Simulation summary

Compound, Symmetry, System, Method, Remark, Result, experiment
monoclinic YLa3O6, Cm, -, r²SCAN+rVV10, -, formation energy -3.76 eV/atom, -
orthorhombic AgAsS, Pnma, -, WC, -, volume 23.2 Å³/atom, -
monoclinic GaInCu2O4, P2/m, -, DFT (PBE), doubtful, hole mass (harmonic mean over directions) 1.094 m_e, -
tetragonal Zr2ScC3, I4/mmm, biaxially strained by +4.5% in the (110) plane, DFT-LDA, -, calculated band gap 0.00 eV, -
orthorhombic cesium aluminum hydride, Cmc2_1, -, DFT (PBE), doubtful, lattice constant b 15.35 Å, -
rhombohedral In2Ni4MnSc, R-3m, biaxially strained by +1.5% in the (0001) plane, MACE-MPA-0 (machine-learned potential), -, volume 15.1 Å³/atom, -
CsCl-type rubidium bromide, Pm-3m, -, DFT (PBEsol), -, volume 33.8 Å³/atom, RbBr (Fm-3m): volume = 40.65 Å³/atom (diffraction)
orthorhombic ZnCd2S2Se, Imm2, under uniaxial strain of -1.2% in the [010] direction, Stillinger-Weber (force field), -, volume 24.0 Å³/atom, -
SnZrS2Se2, -, "two-dimensional (2D) nanosheet, uniaxial ε = -2% along the shortest lattice translation", HSE03, doubtful, ionization potential 6.42 eV, -
chalcopyrite AgGaSe2, I-42d, +4.5% biaxial strain in the (001) plane, PET-MAD-S 1.6+D3(BJ) (machine-learned potential), -, "energy relative to the unstrained cell 13.97 meV/atom; mean in-plane stress, positive in tension 2.020 GPa", -
trigonal MnSiSb2, P3m1, biaxially strained by +3% in the (0001) plane, DFT (PBEsol), -, density of states within about 0.2 eV of the Fermi level 0.480 states/eV per atom; mean Fermi velocity 4.263 10⁵ m/s; spin polarisation near the Fermi level -31.37 %; largest spin moment on one atom 3.429 μB, -
monoclinic MnGeS2, C2/m, lattice fixed to that of MnSnS2, TPSS, -, largest spin moment on one atom 4.319 μB, -